Simulation summary

compound & space group & case & theory & remark & result & experimental value \\
\hline
orthorhombic BiCuLa$_2$S$_5$ & Ima2 & - & hybrid DFT (HSE06) & - & computed minimum direct band gap 2.347 eV & - \\
orthorhombic AlCu$_2$Sn$_3$ & Fmm2 & uniaxial [010] strain of -2.4% & DFT (r2SCAN) & without LO-TO splitting & top zone-centre optical mode 190 1/cm & - \\
orthorhombic AgAu$_4$Sn$_3$ & Pmm2 & uniaxial [001] strain of +2% & TM & - & density of electronic states g(E) within roughly 0.2 eV on either side of the Fermi level 0.392 states/eV per atom & - \\
cubic MgNSr$_3$ & Pm-3m & - & DFT (PBEsol) & - & polarization-averaged intraband plasma energy 3.043 eV; (ρλ)_avg over directions 20.85 10⁻¹⁶ Ω m²; Hill-averaged Poisson ratio 0.230; longitudinal sound speed in the polycrystalline material 4.454 km/s; shear sound speed (polycrystalline) 2.639 km/s; θ$_D$ from the mean sound velocity 281.1 K & - \\
rhombohedral HfO$_6$Pb$_2$Zr & R3m & - & hybrid DFT (HSE06) & - & computed band gap 4.19 eV & - \\
orthorhombic AgCuLa$_4$Mg$_6$ & Fmm2 & - & hybrid DFT (HSE06) & - & density of electronic states g(E) within roughly 0.4 eV on either side of the Fermi level 0.678 states/eV per atom & - \\
KCdP & P63/mmc & - & DFT (r2SCAN) & - & cell volume per atom 27.7 Å³/atom & - \\
tetragonal CaCu$_2$GeTi & I-4m2 & - & hybrid DFT (HSE06) & without LO-TO splitting & top zone-centre optical mode 249 1/cm & - \\
orthorhombic CaF$_6$HgSr & Imm2 & - & DFT (r2SCAN) & - & crystal density 5.586 g/cm^3; average nearest-neighbour interatomic distance 2.386 angstrom; a-axis lattice constant 3.961 angstrom; b lattice parameter 5.605 angstrom; lattice parameter c 11.85 angstrom; average distance from Ca to its 8 nearest neighbors 2.378 angstrom & - \\
ScInW2O8 & P-3m1 & - & DFT (r2SCAN) & doubtful & hole effective mass (harmonic mean over directions) 3.985 m₀ & - \\
ZnCrF6 & R-3 & +2.4% uniaxial strain along [0001], other dimensions held & PBEsol+U & - & total magnetic moment per atom 0.25 μ_B/atom & - \\
trigonal CdCsLiO$_2$ & P3m1 & - & DFT (PBEsol) & - & static relative permittivity 15.2 & - \\
scheelite-type LuO$_4$V & I4$_1$/a & at 10 gigapascals & HSE12s & - & lowest zone-center optical phonon frequency (negative if imaginary) 125.5 1/cm & - \\
RbKBr2 & R-3m & - & r²SCAN+SOC & - & computed band gap 4.80 eV & - \\
CoPdNi2 & R3m & +2.4% biaxial strain in the (0001) plane & PET-OMat-S (machine-learned potential) & without LO-TO splitting & top zone-centre optical mode 292 1/cm & - \\
rhombohedral Al$_4$As$_2$PSb & R3m & - & DFT-LDA & - & hole effective mass (harmonic mean over directions) 0.266 m₀ & - \\
NiAuAgIn2 & P3m1 & - & hybrid DFT (HSE06) & - & density of electronic states g(E) within roughly 0.2 eV on either side of the Fermi level 0.369 states/eV per atom & - \\
tetragonal Al$_3$Co$_2$ & I4/mmm & - & DFT (PBEsol) & - & total magnetic moment per atom 0.20 μ_B/atom & - \\
tetragonal C$_3$GeSi$_4$ & I-42m & at 5 gigapascals & TM & - & computed band gap 0.00 eV & - \\
cubic C$_4$CrNb$_3$ & Pm-3m & - & MS1 & - & cell volume per atom 10.8 Å³/atom & - \\
tetragonal Al$_2$O$_6$Sr$_3$ & I4/mmm & - & LAK & - & electron effective mass 0.64 m₀ & - \\
trigonal BIn$_2$OZr$_4$ & P-3m1 & - & r²SCAN+rVV10 & - & cell volume per atom 18.5 Å³/atom & - \\
ZrAg2 & I4/mmm & - & optB88-vdW & - & cell volume per atom 19.4 Å³/atom & - \\
monoclinic HfO2 & P21/c & at 6 GPa & AM05 & - & computed minimum direct band gap 4.321 eV & HfO2 (monoclinic, P21/c) at ambient pressure: smallest direct gap = 5.61 eV (powder, 300 K, diffuse reflectance) \\